First-principles data

WC predicts that TiNbSnSrO₆ [F4̄3m] (biaxially strained by -0.75% in the (001) plane) has a density of states within about 0.2 eV of the Fermi energy of 0.256 states/eV per atom.
PBEsol+D3(BJ) gives In₂Ga₂AlSb₅ (indium gallium aluminum antimonide) [Imm2] (biaxially strained by -3% in the (001) plane) a calculated bandgap of 0.00 eV.
DFT-PBE predicts that the Mg-Au compound Mg₃Au [P6₃/mmc] has a volume of 19.3 Å^3/atom. Experimentally, Mg3Au (P63/mmc) has a volume of 19.72 Å³/atom (diffraction).
MACE-MPA-0 (machine-learned potential) gives KLaSn2O6 [P4/mmm] a volume of 13.8 Å^3/atom.
r2SCAN+D3(BJ) gives SiBr4 [P21/c] an a-axis length of 10.06 Å, a length of lattice vector b of 6.681 Å, a c lattice constant of 10.17 Å, a density of 3.455 g/cm3, an average nearest-neighbor distance ⟨d_NN⟩ of 2.194 Å and an angle β between the conventional lattice vectors a and c of 102.2 degrees. Measurements on it find a = 10.285, b = 6.763, c = 10.377 Å (single crystal, 271 K, single-crystal X-ray diffraction, on the paper's own axes). Measurements on SiBr4 (cubic, Pa-3) find a density of 3.292 g/cm³ (194 K).
DFT-PBEsol predicts that Sr₂HfSnO₆ (strontium hafnium tin oxide) [Fm3̄m] (pressurized to 6 GPa) has a density of 7.196 g/cm3, an average nearest-neighbor distance ⟨d_NN⟩ of 2.182 Å and an average nearest-neighbor distance at the 4-coordinate Sr site of 2.851 Å.
DFT-PBEsol gives Ta₂NbGe₆ (tantalum niobium germanide) [C222] a volume of 15.8 Å^3/atom.
DFT-PBEsol predicts that α-potassium hydrogen fluoride [I4/mcm] (uniaxially strained by +1.5% along [110]) has a lowest optical-branch frequency at the BZ center (negative for an imaginary mode) of 101.4 cm-1, a mean high-frequency relative permittivity of 1.933 and a n_avg (long-wavelength limit, mean over directions) of 1.390. Experiment gives unstrained KHF2 (I4/mcm) a refractive index of 1.327 (at 589 nm, least principal value).
PET-OMAD-S (machine-learned potential) gives hcp Cu [P63/mmc] (+2% biaxial strain in the (0001) plane, other dimensions held) an energy relative to the unstrained structure of 9.425 meV/atom and an average in-plane stress (tensile positive) of 6.167 GPa.
PET-OMat-S (machine-learned potential) gives zinc arsenide (Zn₃As₂) [Pn3̄m] a volume of 21.2 Å^3/atom. When Zn3As2 (Pn-3m) is measured, the volume is 19.61 Å³/atom (diffraction).
DFT-PBEsol predicts that the Mn-Fe-Ga compound Mn₃Fe₃Ga₂ [C2/m] (biaxially strained by +0.8% in the (010) plane) has a volume of 11.6 Å^3/atom.
DFT-PBE gives TaW₇N₈ (tantalum tungsten nitride) [Fmm2] a calculated bandgap of 0.00 eV.
DFT-r2SCAN gives NbWP₂Br₂ [P6̄m2] a density of states within about 0.2 eV of the Fermi energy of 0.689 states/eV per atom.
DFT-r2SCAN predicts that Y₂InGaO₆ (yttrium indium gallium oxide) [P6̄m2] (uniaxially strained by -1% along [112̄0]) has an average electron effective mass of 0.41 mₑ.
PET-OMat-S (machine-learned potential) predicts that AlGa₄BN₆ [P3m1] has a C11 of 200.0 GPa, a C12 of 248.4 GPa, a C13 of 93.55 GPa, a C33 of 409.8 GPa and a C44 of 86.43 GPa.
PET-MAD-S 1.6 (machine-learned potential) gives CaCH2O3Cl [C2/m] (-2% biaxial strain in the (001) plane) an energy relative to the unstrained structure of 4.395 meV/atom and an average in-plane stress (tensile positive) of -3.049 GPa.